[HISS+SOC] WB4 (tungsten tetraboride) (Immm): volume per atom = 8.4 Å³/atom; vs experimental value: WB4 (P63/mmc): volume = 7.42 Å³/atom (diffraction)
[r2SCAN] ordered In0.2Ga0.8Sb (Cm): volume per atom = 30.1 Å³/atom
[SevenNet-l3i5 (machine-learned potential)] BaCo2Ge (P63/mmc): volume per atom = 20.8 Å³/atom
[r2SCAN+rVV10] SnBiS (C2/m): volume per atom = 30.2 Å³/atom